Simulation summary

| compound | space group | case | method | remark | result | lab value |
|---|---|---|---|---|---|---|
| rhombohedral Sb₅Ga₃N₄As₄ | R3m | - | r²SCAN | - | electronic DOS in a window of about ±0.4 eV centered on the Fermi energy 0.243 states/eV per atom | - |
| trigonal MoW₂S₈ | P3̄m1 | - | MS1 | - | electronic DOS in a window of about ±0.4 eV centered on the Fermi energy 0.448 states/eV per atom | - |
| trigonal NbPt₄Se₈Te₂ | P3m1 | +2.4% equibiaxial strain in (0001) | r²SCAN+D3(BJ) | - | electronic DOS in a window of about ±0.4 eV centered on the Fermi energy 0.348 states/eV per atom; E_strain 11.59 meV atom⁻¹; avg. in-plane stress (+ = tension) 3.453 GPa | - |
| monoclinic ordered Ge₂.₅Si₂.₅C | Cm | uniaxially strained by +2.4% along [010] | BLYP | - | electronic DOS in a window of about ±0.4 eV centered on the Fermi energy 0.108 states/eV per atom | - |
| Hf2Zr3Se4Te6 | Cm | - | MGGAC | - | electronic DOS in a window of about ±0.4 eV centered on the Fermi energy 0.154 states/eV per atom | - |
| Pd3InSn2 | P6/mmm | P6/mmm order with 60% unlike pairs | r²SCAN | - | electronic DOS in a window of about ±0.4 eV centered on the Fermi energy 0.327 states/eV per atom | - |
| orthorhombic Fe₃B | Pnma | - | HSE | - | electronic DOS in a window of about ±0.4 eV centered on the Fermi energy 0.248 states/eV per atom; DOS spin polarization near EF -23.90 %; largest local magnetic moment (spin contribution) 2.923 μ_B | - |
| Mg2ZnAl | P21/m | P21/m order with 100% unlike pairs | r²SCAN | - | electronic DOS in a window of about ±0.4 eV centered on the Fermi energy 0.305 states/eV per atom; energy per atom referenced to the Amm2 atomic arrangement 1.698 meV atom⁻¹ | - |
| Cr2NiZn | P4/mmm | - | DFT-LDA | - | electronic DOS in a window of about ±0.4 eV centered on the Fermi energy 0.801 states/eV per atom; highest Γ-point phonon frequency of the simulation cell 309.5 cm-1; largest local magnetic moment (spin contribution) 1.199 μ_B; MCA energy (positive for easy-axis anisotropy) -0.025 meV atom⁻¹; K_MCA (> 0 for an easy axis) -0.355 MJ/m³; mL (most magnetic element) -0.003 μ_B | - |
| trigonal ordered Hf₀.₈Zr₀.₂S₁.₈Te₀.₂ | P3m1 | +1% biaxial strain parallel to (0001), zero out-of-plane strain | HSE06+D3(BJ) | - | electronic DOS in a window of about ±0.4 eV centered on the Fermi energy 0.147 states/eV per atom | - |
| Sr9Cd4Bi9 | Pbam | -1% biaxial strain in the (010) plane | optB88-vdW | - | electronic DOS in a window of about ±0.4 eV centered on the Fermi energy 0.285 states/eV per atom; E_strain 1.243 meV atom⁻¹; avg. in-plane stress (+ = tension) -0.589 GPa | - |
| Ti8AgAuIn6 | I4/mmm | - | GGA-PBEsol | - | electronic DOS in a window of about ±0.4 eV centered on the Fermi energy 0.960 states/eV per atom | - |
| Ag10Te4SeS | C2 | at 1.5 GPa | SOGGA11 | - | electronic DOS in a window of about ±0.4 eV centered on the Fermi energy 0.373 states/eV per atom | - |
| rhombohedral Sc₈ZrN₆ | R3̄ | at 4.5 GPa | r²SCAN+SOC | - | electronic DOS in a window of about ±0.4 eV centered on the Fermi energy 0.349 states/eV per atom | - |
| ferberite (FeWO4) | P2/c | +2.25% biaxial strain in the (001) plane, other dimensions held | GGA-PBEsol | - | electronic DOS in a window of about ±0.4 eV centered on the Fermi energy 0.476 states/eV per atom; DOS spin polarization near EF -99.87 %; largest local magnetic moment (spin contribution) 3.564 μ_B; E_strain 10.75 meV atom⁻¹; avg. in-plane stress (+ = tension) 7.211 GPa | unstrained FeWO4 (P2/c): ordered moment = 4.75 μB (for Fe, 30 K, neutron powder diffraction) |
| orthorhombic RhSn₂ | Pnma | - | optB86b-vdW | - | electronic DOS in a window of about ±0.4 eV centered on the Fermi energy 0.476 states/eV per atom | - |
| rhombohedral Y₃VCo₈ | R3m | - | mBEEF | - | electronic DOS in a window of about ±0.4 eV centered on the Fermi energy 0.829 states/eV per atom; DOS spin polarization near EF -24.05 %; largest local magnetic moment (spin contribution) 2.013 μ_B | - |
| tetragonal Zr₄NO | I4₁md | - | SCAN+rVV10 | doubtful: the average over energy may be far from the value at the Fermi level itself, and can even change the other way | electronic DOS in a window of about ±0.4 eV centered on the Fermi energy 0.466 states/eV per atom | - |
| Cr3Te4 | R-3 | on the lattice of Cr3Se4 | r²SCAN | doubtful: the average over energy may be far from the value at the Fermi level itself, and can even change the other way | electronic DOS in a window of about ±0.4 eV centered on the Fermi energy 0.559 states/eV per atom | - |
| tetragonal GdCu₂O₄ | I4₁/a | - | vdW-DF-cx+U | - | electronic DOS in a window of about ±0.4 eV centered on the Fermi energy 0.395 states/eV per atom; DOS spin polarization near EF 20.39 %; largest local magnetic moment (spin contribution) 6.861 μ_B | - |
| tetragonal Ba₂CuNi₃P₈ | P4̄m2 | uniaxially strained by -2.4% along [110] | GGA-PBEsol | - | electronic DOS in a window of about ±0.4 eV centered on the Fermi energy 0.320 states/eV per atom; E_strain 3.503 meV atom⁻¹; uniaxial stress (tension positive) -2.635 GPa | - |
| orthorhombic MoIr | Pnma | uniaxially strained by -3% along [001] | r²SCAN | - | electronic DOS in a window of about ±0.4 eV centered on the Fermi energy 0.732 states/eV per atom; E_strain 19.41 meV atom⁻¹; uniaxial stress (tension positive) -13.86 GPa | - |
| Ti4RuFe3 | I4/mmm | I4/mmm order with 42% unlike pairs | r²SCAN | - | electronic DOS in a window of about ±0.4 eV centered on the Fermi energy 0.304 states/eV per atom; energy per atom referenced to the P4/mmm atomic arrangement 2.235 meV atom⁻¹ | - |
| trigonal ordered PtS₀.₂Se₀.₈Te | P3m1 | +0.5% equibiaxial strain in (0001) | DFT-LDA | - | electronic DOS in a window of about ±0.4 eV centered on the Fermi energy 0.372 states/eV per atom | - |